Calculations on Zr4RuAu in P4/mmm with PET-OMat-S (machine-learned potential) yield an atomic volume of 20.2 Å^3/atom.
With r2SCAN+rVV10, we obtain for C12H14MnN4O14 in P-1 a maximum local spin moment of 4.030 μB.
With DFT (r2SCAN), we obtain for Ca2MgRh2 in Immm a calculated band gap of 0.00 eV.
With DFT (r2SCAN), we obtain for TiCoRhSi in Cmmm (at 2.5 GPa) a cell parameter a of 5.473 Å, a b-axis lattice constant of 6.668 Å, a unit-cell parameter c of 10.94 Å, a density of 7.916 g/cm^3, an average nearest-neighbour interatomic distance of 2.540 Å and a minimum first-shell coordination distance d_min of Si of 2.521 Å.
Calculations on BaMgAsF in P4/nmm with HSEsol yield a calculated band gap of 2.17 eV.
Calculations on MgCdHg2Se4 in I-42m with SevenNet-0 (machine-learned potential) yield an elastic stiffness c44 of 17.85 GPa, a Voigt-Reuss-Hill Poisson ratio ν_VRH of 0.368, a longitudinal sound velocity vl (polycrystalline) of 3.186 km s⁻¹, a vt (polycrystal) of 1.454 km s⁻¹ and an elastic-constant Debye temperature TD of 157.5 K.
With PET-OMat-S (machine-learned potential), we obtain for D022 niobium trialuminide a min. optical phonon freq. at Γ (imag. as negative) of 172.4 1/cm.
Calculations on Ag2ZnSiS4 in I-4 with DFT (LDA) yield a calculated band gap of 1.35 eV. In experiments on Ag2ZnSiS4 (Pc), the optical gap is 3.28 eV.
With DFT (r2SCAN), we obtain for GaIn5As3Sb3 in Pmm2 (+2.4% uniaxial strain along [100]) a longest Sb bond length in the first coordination shell of 2.837 Å and a ⟨ε⊥⟩ of -0.694 %.
With DFT (r2SCAN), we obtain for VAu4 in C2/m (-0.8% biaxial strain in the (001) plane) an electronic DOS in a window of about ±0.4 eV centered on the Fermi energy of 0.455 states/eV per atom, a maximum local spin moment of 2.428 μB, an E(ε) − E(0) of 1.167 meV atom⁻¹ and a ⟨σ∥⟩ (tension positive) of -1.353 GPa. In the lab, unstrained VAu4 (I4/m) shows an ordered moment of 1 μB (for V, pulsed-field magnetization).
Calculations on Nb5Sn in Cmmm with hybrid DFT (HSE06) yield an E_f of -0.17 eV atom⁻¹.
With DFT (r2SCAN), we obtain for HfZrNi2Au in Cmmm (ε_biax = -1% in the (001) plane) a longest Hf bond length in the first coordination shell of 2.656 Å and an out-of-plane strain ε⊥ for the (001) orientation of 1.169 %.
With rev-vdW-DF2, we obtain for 1T-PtSe2 in P-3m1 (+1.5% biaxial strain in the (0001) plane) an atomic volume of 20.7 Å^3/atom. As measured, unstrained PtSe2 (P-3m1) has a volume of 20.18 Å³/atom (diffraction).
With HSE06+D3, we obtain for Kr in P63/mmc (at 8 GPa) an atomic volume of 29.0 Å^3/atom.
Calculations on KAgMnCl6 in P312 with r2SCAN+rVV10 yield an E_f of -1.32 eV atom⁻¹.
With DFT (r2SCAN), we obtain for BaCuZnAl in R3m a cell parameter a of 4.349 Å, a unit-cell parameter c of 17.59 Å, a density of 5.070 g/cm^3 and an average nearest-neighbour interatomic distance of 2.713 Å.